Calculated properties

Ti3O5F in P4/mmm by r²SCAN+rVV10 → average volume per atom 10.4 Å³ per atom
ScGaO3 in R3m by DD-r²SCANH with spin-orbit coupling → theoretical electronic band gap 5.88 eV
HfOF2 in P3121 by HSE06 → theoretical electronic band gap 7.03 eV
TlI3 in Pnma by HSE06 → theoretical electronic band gap 2.21 eV
Lu3Sc2Ga3O12 garnet by r2SCAN → net spin moment 0.00 Bohr magnetons per atom
KCuTe in P63/mmc by r²SCAN+rVV10 (remark: without LO-TO splitting) → maximum zone-center phonon frequency (no LO-TO splitting) 183 1/cm
LuNiPb in F-43m by r2SCAN → average volume per atom 21.6 Å³ per atom
LaIrSi3 in I4mm by r2SCAN → average volume per atom 18.1 Å³ per atom [measured: volume = 18.04 Å³/atom (diffraction)]
InSn2Cl5 in P21/c by HSE06, on the structure from r²SCAN+rVV10, of the electrons alone, at long wavelengths → n (HSE06) 2.177, HSE06-calculated refractive-index anisotropy Δn 0.101
Ra2AsBr in R-3m by r²SCAN+rVV10 → theoretical dE_g^dir/d ln V 2.60 eV
CaMgTi2O6 in R3 by r2SCAN → E_f -3.31 eV atom⁻¹
LiInRh4O8 in F-43m by r2SCAN → theoretical Eg (direct) 0.94 eV
Ag2CdI4 in I-42m by r²SCAN+rVV10 → lowest zone-center optical phonon frequency 31 1/cm, max. Gamma-point phonon frequency (incl. LO/TO splitting) 153 1/cm, mean wavenumber of the polar vibrational modes 68 1/cm
Nb4N5 in I4/m by r²SCAN, from the optical spectrum → intraband plasma frequency 5.05 eV
RbInH2 in Cmcm by r2SCAN → crystal density 3.53 g/cm^3, E_coh 2.19 eV atom⁻¹
Rb2BaBeI6 in Cmc21 by HSE06 → theoretical electronic band gap 4.71 eV
Ni, NM calculation by r2SCAN → crystal density 9.38 g/cm^3, E_coh 4.53 eV atom⁻¹, DOS at the Fermi level 3.422 per eV per atom [measured: Ni (Fm-3m): cohesive energy = 4.435 eV per atom (sublimation energy); Ni (fcc, Fm-3m): density = 8.9 g/cm³ (298 K)]
Cu2MoTe4 in I-42m by r²SCAN+rVV10 with independent particles and HSE06's gap → independent-particle electronic dielectric constant 13.32, polarization anisotropy of the absorption onset 0.41 eV, α at λ = 589 nm 45.87 per μm
Rb3Ta(O2)4 in I-42m by at 0 K, r²SCAN → largest clamped electro-optic coefficient 1.72 pm/V, maximum clamped n³r/ε (ε along the applied field) 0.63 pm/V, clamped n³r along the optimal direction 7.2 pm/V
LiIrZnAl in F-43m by PBE → net spin moment 0.00 Bohr magnetons per atom
Ba2LaSbO6 in R-3 by r2SCAN → crystal density 6.49 g/cm^3, signed distance to the hull of all other phases (positive above) -78 meV per atom, E_coh 5.62 eV atom⁻¹
Li2CeBr2Cl4 in C2/m by r²SCAN+rVV10 → E_f -2.05 eV atom⁻¹
Rb2LuInF6 in I4/m by r2SCAN → r2SCAN-calculated ε_inf 2.53
DyYO2Te in P21/c, temperature: 300 by r2SCAN → lattice thermal conductivity along the most conductive direction at 300 K (BTE, r2SCAN) 6.79 W/m·K, average LTC at 300 K excluding isotope scattering, from r2SCAN Boltzmann transport calculations 4.53 W/m·K, four-phonon scattering fraction for heat-carrying modes at 300 K from the Boltzmann transport equation with r2SCAN 8 %, phonon mean free path at 50% cumulative lattice thermal conductivity at 300 K (BTE, r2SCAN) 9.0 nm
LiNbO3 in Pnma by HSE06 → average volume per atom 10.5 Å³ per atom [measured: LiNbO3 (R3c): volume = 10.62 Å³/atom (293 K, diffraction)]
AcBiSb2O8 in P2 by r2SCAN → E_f -1.97 eV atom⁻¹
TaMoTc2 in Fm-3m by time-dependent LDA → main EELS peak energy (TDDFT) 25.1 eV
C15 Laves phase BaPd2 in Fd-3m by r2SCAN → α_sol (flat surface) 51 %, localized surface plasmon resonance quality factor −ε1/ε2 at 633 nm 0.00, reflectivity at 633 nm 54 %, T_vis (daylight, 10 nm thick film) 23 %, reflectance difference between polarizations at 633 nm 0 points, mean interband contribution to Im ε between 800 and 2500 nm 17.2
Li2NiSn in F-43m by r²SCAN, from the optical spectrum → intraband plasma frequency 6.57 eV
GeBr2 in P-3 by r²SCAN+rVV10 → crystal density 4.27 g/cm^3, E_coh 2.90 eV atom⁻¹
BN in F-43m, temperature: 300 by Boltzmann equation in r²SCAN → average κL (r2SCAN, 300 K) 850 W/m·K, minimum principal component of κph(300 K) from the BTE at the r²SCAN level 850.32 W/m·K, κL,max/κL,min at 300 K (r2SCAN, BTE) 1.00, r2SCAN BTE mode-averaged phonon linewidth normalized by frequency at 300 K 0.0 %, off-diagonal fraction κOD/κL at 300 K (BTE, r2SCAN) 0.0 % [measured: thermal conductivity = 760 W/(m K) (cubic, 300 K)]
LuScW2N6 in Pc by r²SCAN+rVV10 → theoretical electronic band gap 1.61 eV